Simulation summary

## TlBiSeTe in R3m, no. 160
PBE results
remark: doubtful: the gap is so narrow that the bands may be inverted
electron effective mass: 0.10 m_e

## Ir2Pd in I4/mmm, no. 139
PBE results
lattice constant a: 2.752 Å
lattice constant c: 11.71 Å

## Pd, Al(Pd), 1 in 27
PBEsol results
remark: doubtful
density of states within about 0.4 eV of the Fermi level: 1.347 states/eV per atom

## LuScSi2O7 in C2, no. 5, Cd(Sc), 1 in 4
RPBE results
computed widest gap near the Fermi level: 4.612 eV
computed gap between filled and empty levels: 0.000 eV

## ZnSnAsSb in R3m, neutral As-on-Sn antisite, 28-atom cell, from the pure elements
SevenNet-l3i5 (machine-learned potential) results
formation energy: 0.5 eV

## MgZnO2(100) surface in Pmn21, no. 31, 4.9 Å film
PBE results
electron affinity: 3.5 eV

## Mo3CP2 in R32, no. 155, Ta(Mo), 16.7% Ta
PBEsol results
density of states within about 0.4 eV of the Fermi level: 0.380 states/eV per atom

## D022 VAl3 in I4/mmm, no. 139, Si(Al) (site 1 of 2), 1 in 27
revPBE results
density of states within about 0.4 eV of the Fermi level: 0.296 states/eV per atom

## NiZnAs2Te2 in Pmn21, (100) surface, 6.5 Å film
PBE results
work function: 4.5 eV

## Li3InGa in R3m, (11-20) surface, 6.8 Å film
PBEsol results
work function: 3.9 eV

## BaTe, (110) film, about 10 Å thick
HSE06@PBE results
ionization potential: 4.5 eV

## InGaPAs in Cm, (010) surface, 6.1 Å film
PBE results
electron affinity: 4.6 eV

## Ru2RhPt in Pmm2, no. 25
PBE results
density of states within about 0.4 eV of the Fermi level: 1.268 states/eV per atom

## Ba3SrTa2O9 in P-3m1, no. 164, neutral V(O) (6-fold site), 30-atom cell, from the pure elements
SevenNet-0+D3(BJ) (machine-learned potential) results
formation energy: 6.0 eV

## InN in F-43m, (110) surface, 10.6 Å film
r2SCAN results
ionization potential: 5.3 eV

## NiCu3(010) surface in C2/m, no. 12, 3.8 Å film
MACE-MPA-0 (machine-learned potential) results
surface energy: 1.7 J/m2

## Na3AsS4(001) surface in P-421c, no. 114, 18.0 Å film
PBE results
computed smallest direct gap: 1.651 eV

## Zr6FeTe2 in P31m, no. 157, Br(Te), 1 in 6
rev-vdW-DF2 results
remark: doubtful: it includes the strain energy of another functional's geometry
substitution energy: 1.1 eV

## matlockite-type CaHBr
r2SCAN+D3(BJ) results
volume: 19 Å³/atom
experiment: volume = 19.62 Å³/atom (diffraction)

## In5P3AsSb in R3m
PBE results
shear modulus (Hill average): 15.39 GPa
Young's modulus (Hill average): 41.92 GPa
elastic constant C11: 72.05 GPa
elastic constant C12: 51.00 GPa
elastic constant C13: 27.86 GPa
elastic constant C33: 98.67 GPa

## delta-Al3Ni2(0001) surface, 19.6 Å film
r2SCAN results
work function: 4.3 eV

## YScAlInN4 in Pmm2
PBEsol results
mean electronic relative permittivity: 8.595
long-wavelength refractive index (mean over directions): 2.932

## D022 ZrAl3, neutral Al(Zr), 36-atom cell
r2SCAN+rVV10 results
density of states within about 0.4 eV of the Fermi level: 0.316 states/eV per atom

## fluorite-type CoSi2, neutral V(Si), 24-atom cell
WC results
density of states within about 0.4 eV of the Fermi level: 0.450 states/eV per atom